[PET-OMAD-S (machine-learned potential)] Ga2Al4N3P3 (Cm), (100) biaxial strain, ε = -2%: volume = 15 Å³/atom
[MACE-MPA-0 (machine-learned potential)] NaGaAsH (P63mc): elastic constant C44 = 14.93 GPa, Poisson's ratio (Hill average) = 0.253, longitudinal speed of sound in a polycrystal = 3.933 km/s, transverse speed of sound in a polycrystal = 2.261 km/s, elastic Debye temperature = 280.0 K
[r2SCAN+D3(BJ)-ATM] ordered Hf0.25Zr0.75Si2 (P-1): density of states within about 0.4 eV of the Fermi level = 0.252 states/eV per atom
[BLYP] Mo3NP (Cmcm), lattice fixed to that of Cr3NP: computed band gap = 0.0 eV
[DD-RSH-CAM] α-CF4 (C2/c): computed band gap = 18.0 eV
[DFT (PBEsol)] TiTa2W4 (C2/m): formation energy = 0.0 eV/atom
[r2SCAN+D3(BJ)] C2H3AgClN (P2_1/m), external pressure of 3 GPa: volume = 11 Å³/atom
[PET-OMat-S (machine-learned potential)] CaNi3Si2 (P6/mmm): bulk modulus = 126 GPa
[PET-OMat-S+D3(BJ) (machine-learned potential)] C4HClN2S2 (P2_1/c): volume = 16 Å³/atom [experiment: volume = 16.40 Å³/atom (100 K, diffraction)]
[PBEsol+SOC] MnAg3 (I4/mmm) (remark: not the ground state): density of states within about 0.2 eV of the Fermi level = 0.525 states/eV per atom, largest spin moment on one atom = 4.007 μB, largest orbital moment on one atom, in size = 0.006 μB
[MACE-MPA-0 (machine-learned potential)] PbHg2ZnTe4 (I-4): formation energy = -0.2 eV/atom
[DFT-LDA] BaRhIrSn2 (I-4m2), (100) biaxial strain, ε = -1.2%: density of states within about 0.2 eV of the Fermi level = 0.461 states/eV per atom
[DFT (PBEsol)] TlCoF6 (R-3) (remark: doubtful: the average over energy may be far from the value at the Fermi level itself, and can even change the other way): density of states within about 0.2 eV of the Fermi level = 0.705 states/eV per atom
[optB88-vdW] V3Al (P4/mmm): density of states within about 0.2 eV of the Fermi level = 0.757 states/eV per atom, mean Fermi velocity = 2.702 10⁵ m/s
[DFT (PBEsol)] h-ZrRuP, (11-20) biaxial strain, ε = +0.5%: energy relative to the unstrained cell = 0.895 meV/atom, mean in-plane stress, positive in tension = 1.906 GPa
[DFT (PBEsol)] Cs2TeO2F4 (I4/mmm), at 3 GPa: computed band gap = 3.2 eV
[TM] Nb6V (R-3): computed band gap = 0.0 eV
[MACE-MPA-0 (machine-learned potential)] Mn2CuIn3 (P4/mmm): shear modulus (Hill average) = 22.24 GPa, Young's modulus (Hill average) = 60.01 GPa, elastic constant C11 = 89.59 GPa, elastic constant C12 = 56.04 GPa, elastic constant C13 = 57.55 GPa, elastic constant C33 = 77.15 GPa
[PET-OMat-S (machine-learned potential)] RuCo4NiTi2 (R-3m): lowest optical phonon at the zone centre (negative if imaginary) = 95.19 cm⁻¹
[DFT (r2SCAN)] Hf4FeCuP2 (Pm), +3% uniaxial strain parallel to [001]: longest distance from Hf to its first shell of neighbours = 3.074 Å, mean transverse strain = -0.832 %
[DFT (r2SCAN)] CoPt2Ni (P4/mmm): volume = 13 Å³/atom
[PET-OMat-S (machine-learned potential)] SnSe (I4/m), (001) biaxial strain, ε = -0.8%: volume = 35 Å³/atom [experiment: unstrained SnSe (Fm-3m): volume = 27.27 Å³/atom (diffraction)]
[hybrid DFT (HSE06)] Sc2FeAl4Ga2 (I4/mmm), lattice fixed to that of Sc2FeAl4Si2: computed band gap = 0.0 eV
[rev-vdW-DF2] SnS2O6 (P-3m1): onset of strong absorption (10 per μm) = 2.763 eV, reflectance at 589 nm = 12.84 %, refractive index at 589 nm = 2.117, extinction coefficient at 589 nm = 0.000, refractive index at 193 nm = 2.075, extinction coefficient at 193 nm = 0.812
[B3PW91] MgAl2GeO6 (P-3m1): computed band gap = 1.8 eV
[DFT (PBEsol)] InGa2Al4P7 (Imm2): formation energy = -0.5 eV/atom
[PBEsol+DMFT] TlCrF6 (R-3), (0001) biaxial strain, ε = +0.75%: largest lasting moment of a d shell in the paramagnet = 2.927 μB, largest instantaneous moment of a d shell = 3.018 μB
[DFT-LDA] PtN2 (Pa-3), -1.5% biaxial strain in the (111) plane, other dimensions held: hole mass (harmonic mean over directions) = 0.287 m_e, energy relative to the unstrained cell = 11.20 meV/atom, mean in-plane stress, positive in tension = -13.12 GPa
[HSE06@PBE] TlSe-type TlInTe2: computed band gap = 1.0 eV [experiment: band gap = 0.86 eV (indirect)]
[DFT (PBEsol)] PbH4O2Br2 (C2/m): volume = 21 Å³/atom
[DFT (r2SCAN)] TaNb5As6 (Amm2): formation energy = -0.8 eV/atom
[rVV10] C29H23OP (Cc), at 0.5 GPa: lattice constant a = 15.47 Å, lattice constant b = 9.486 Å, lattice constant c = 14.91 Å, density = 1.333 g/cm³, mean distance to the nearest neighbour = 1.150 Å, shortest distance from P to its first shell of neighbours = 1.513 Å [experiment: C29H23OP (Cc): a = 15.88, b = 9.954, c = 15.133 Å (single crystal, 273 K, single-crystal X-ray diffraction, on the paper's own axes)]